Computed values

When O7Sr2Ta2 in Cmcm (at 5 GPa) is calculated with r2SCAN meta-GGA, the lowest optical phonon at the zone centre (negative if imaginary) is -56.84 cm⁻¹, the mean electronic relative permittivity is 4.156 and the long-wavelength refractive index (mean over directions) is 2.039.
When 2H-Se2W in P63/mmc (at 0.5 GPa) is calculated with GFN1-xTB (tight binding), the volume is 18.7 Å³/atom. In the lab, Se2W (P63/mmc) at ambient pressure shows a volume of 20.15 Å³/atom (diffraction).
We ran DFT (PBEsol) on Bi2CsLi4Rb in Pmm2 and found that its mean electron effective mass is 0.11 m_e.
We ran HSE06 hybrid DFT on Na2LaScSeS3 in Pm and found that its calculated band gap is 2.85 eV.
We ran HSE06+D3 on HHgCl3 in P-1 (at 1.5 GPa) and found that its calculated smallest direct gap is 4.417 eV.
When Al3Ir2NiTi3 in P-62m is calculated with BEEF-vdW, the density of states within about 0.2 eV of the Fermi level is 0.381 states/eV per atom, the shear modulus (Hill average) is 84.35 GPa, the Young's modulus (Hill average) is 216.7 GPa, the elastic constant C11 is 282.8 GPa, the elastic constant C12 is 126.6 GPa and the elastic constant C13 is 113.1 GPa.
When IrMgMoRu in F-43m is calculated with DFT-LDA, the density of states within about 0.2 eV of the Fermi level is 1.201 states/eV per atom, the mean Fermi velocity is 2.173 10⁵ m/s, the elastic constant C11 is 237.6 GPa, the elastic constant C12 is 260.6 GPa and the elastic constant C44 is 101.0 GPa.
We ran DFT (PBEsol) on AgGeS4Sc in I-4 (at the lattice parameters of AgAlGeS4) and found that its lowest optical phonon at the zone centre (negative if imaginary) is 37.19 cm⁻¹.
When MgO3Si post-perovskite (shear strain of +1.12% between the [010] and [100] directions) is calculated with PET-OMat-S (machine-learned potential) (remark: without LO-TO splitting), the highest zone-center phonon frequency is 785 cm-1. In experiments on unstrained MgO3Si (R-3), the highest zone-centre phonon is 802 cm⁻¹ (powder, 293 K, Raman spectroscopy).
When O5TeTi3 in P31m is calculated with SCAN+rVV10, the formation energy is -2.83 eV/atom.
We ran r2SCAN meta-GGA on GaAlNP in R3m and found that its formation energy is -0.52 eV/atom.
When Au2PRbSe4 in I222 (at 1.5 GPa) is calculated with DFT (PBEsol), the calculated band gap is 0.39 eV.